Q: What does PET-MAD-S 1.6 (machine-learned potential) give for orthorhombic ordered W₀.₅Mo₁.₅Ta₀.₅Nb₀.₅ (Cmm2)?
A: The enthalpy of formation is -0.1 eV per atom.

Q: What does DFT-LDA give for orthorhombic La₂Ir₂Zn (Immm)?
A: The mean density of states in a window of roughly ±0.2 eV centred on EF is 0.674 states/eV per atom.

Q: What does r2SCAN meta-GGA give for orthorhombic MgLiVO₄ (Cmcm) (at a pressure of 5 GPa)?
A: The static dielectric constant is 8.
Measurements on MgLiVO4 (Cmcm) at ambient pressure find a static permittivity of 9.1 (microwave dielectric measurement).

Q: What does PET-OMat-S (machine-learned potential) give for hexagonal SrIr₃Ga₂ (P6/mmm)?
A: The minimum optical phonon frequency ω_min at the Γ point (imaginary modes negative) is -54.68 cm-1.

Task: estimate the AM05 result for trigonal ordered Cd₀.₅Zn₀.₅S₀.₂₅Te₀.₇₅ (P3m1) (remark: doubtful: the gap is so narrow that the bands may be inverted).
Answer: hole conductivity effective mass (directional harmonic mean) 0.182 m₀

Task: estimate the PET-OMat-S (machine-learned potential) result for monoclinic W₂TiC₃ (Cm).
Answer: enthalpy of formation -0.2 eV per atom

Task: estimate the HSE06 hybrid DFT result for MgSe2 (C2/m) (remark: doubtful: it includes the strain energy of another functional's geometry).
Answer: enthalpy of formation -0.8 eV per atom

Task: estimate the MACE-MPA-0 (machine-learned potential) result for hexagonal VIr₃ (P6₃/mmc).
Answer: enthalpy of formation -0.5 eV per atom

Q: What does GGA-PBEsol give for orthorhombic ScYN₂ (Cmmm)?
A: The volume per atom is 13 A^3/atom.

Task: estimate the SG4 result for Hf4RhGa (P4/mmm).
Answer: mean density of states in a window of roughly ±0.2 eV centred on EF 0.578 states/eV per atom

Q: What does vdW-DF3-opt2 give for trigonal ZrSn₂S₅Se (P3m1)?
A: The computed band gap Eg is 0.5 eV.

Q: What does r2SCAN meta-GGA give for tetragonal RbCdCl₂Br (P4/mmm)?
A: The highest zone-center phonon frequency of the computed cell is 271.2 cm-1.